Formula & Symmetry & Functional & Result & experimental value \\
\hline
Mg2AsP3 & C2 & HSE06 & E_form -0.44 eV/atom & - \\
fergusonite yttrium orthoniobate & C2/c & LDA & cell volume per atom 11.9 A^3/atom & volume = 12.36 Å³/atom (diffraction) \\